Simulation summary

SG4 gives Pd (Fm-3m, No. 225) an atomic volume of 14.5 Å³ per atom. In experiments on it, the volume is 14.75 Å³/atom (diffraction). DFT-PBEsol predicts that cubic Na2WO4 has an atomic volume of 13.6 Å³ per atom. When it is measured, the volume is 13.59 Å³/atom (298 K, diffraction).